Formula  Space group  Case  Method  Remark  Result  lab value
Ge2SbAsTe5  P3m1  I substituting for Te (next to 3 Ge and 3 Sb), 5% I  rev-vdW-DF2  -  a 4.241 Å; unit-cell edge length c 16.76 Å; average nearest-neighbor distance at the 6-coordinate dopant site 3.209 Å; relative change in volume per atom 0.511 %  -
NbW2Mo2  Cm  (010)-oriented surface, d_slab = 4.5 Å  PBE  -  surface energy 2.85 J/m²  -
RuB2-type OsB2  -  -  PBEsol  -  average volume per atom 9.1 Å3/atom  volume 9.14 Å³/atom (diffraction)
ZrGeO4  Cmmm  (010)-oriented surface, d_slab = 16.7 Å  MACE-MPA-0 (machine-learned potential)  -  surface energy 0.93 J/m²  -
ordered Hf0.5Ti0.5N  P4/mmm  -  PBEsol  -  a 3.093 Å; unit-cell edge length c 4.367 Å  -
TaSnS4  P2/m  isolated sheet, thickness 1 layer  PBE+D3(BJ)  -  work function 5.53 eV  -
InAlAsSb  R3m  neutral Al-on-In antisite, 28-atom cell  PBEsol  -  mean outward NN displacement Δr around the defect -0.134 Å; maximum change in position of a host atom 0.139 Å  -
chalcopyrite-type ZnGeP2  -  (110)-oriented surface, d_slab = 5.8 Å  LDA  -  electron affinity 5.34 eV  ZnGeP2 (I-42d): electron affinity 3.58 eV
Si10C8SnGe  P1  -  PBE  -  average volume per atom 12.9 Å3/atom  -
ordered Si0.5Ge0.5  R-3m  (11-20)-oriented surface, hydrogen-terminated film, 7.9 Å thick  HSE06@PBE  -  calculated Eg^dir 1.815 eV  -
ordered Sn0.5Ge0.5O2  I-4m2  (100)-oriented surface, d_slab = 5.9 Å  RPBE  doubtful: it includes the strain energy of another functional's geometry  surface energy 0.56 J/m²  -
FeB-type TiSi  -  -  PBE  -  a 6.535 Å; b lattice parameter 3.645 Å; unit-cell edge length c 5.008 Å  a = 6.55, b = 3.64, c = 4.99 Å (published cell of synthetic TiSi, on the paper's own axes)